Computed values

crystal & space group & system & experiment & functional & remark & computed band-gap energy [eV] \\
\hline
ThCr2Si2-type BaRu2As2 & I4/mmm & - & band gap = 0 eV (metallic, no gap) & r²SCAN+rVV10 & - & 0.00 \\
Ag₂HgSiSSe₃ & Cm, #8 & - & - & BEEF-vdW & - & 0.33 \\
ordered Sc₀.₆Ga₀.₂Al₀.₂N & I4mm, #107 & on the lattice of Sc3InAlN5 & - & RS-DDH & - & 1.35 \\
MoPd₃ & Pmm2, #25 & - & - & HISS & - & 0.00 \\
ordered In₀.₅Al₀.₅P₀.₅As₀.₅ & Pmm2, #25 & -3.6% biaxial strain in the (010) plane, other dimensions held & - & r²SCANh & - & 1.68 \\
Cs₂TiBr₅I & I4mm, #107 & -1% biaxial strain in the (110) plane & - & HSE & - & 2.28 \\
MoMnIrGe & Imm2, #44 & - & - & PBEsol+DMFT & - & 0.00 \\
Ba₃AlO₄F & I4/mcm, #140 & - & - & HSE & - & 5.48 \\
HfO2 & Pca21 & -4.5% uniaxial strain along [001] & unstrained HfO2 (phase not stated): band gap = 5.68 eV (approximate value) & HSE & - & 6.08 \\
NaCdAs & P-6m2 & - & - & r²SCAN & - & 0.00 \\
CaAg3B & P-6m2 & - & - & vdW-DF-C09 & - & 0.00 \\
ordered Ba₀.₅Sr₀.₅Pb₂Te₃ & C2/m, #12 & -3.6% uniaxial strain along [010] & - & rev-vdW-DF2 & doubtful: the k-points may have missed a band edge, or a crossing of bands & 1.15 \\
BaMgIn3 & I-4m2 & -1% biaxial strain in the (001) plane & - & HSE & - & 0.00 \\
Mn₂B₂Si & Cmmm, #65 & -2.4% biaxial strain in the (001) plane, other dimensions held & - & WC & - & 0.00 \\
Cu₂ZnHfS₄ & I-42m, #121 & -0.8% biaxial strain in the (001) plane & - & HSE & - & 2.42 \\
CdAgGaSe₂S & P1, #1 & - & - & DD-PBE0 & - & 1.01 \\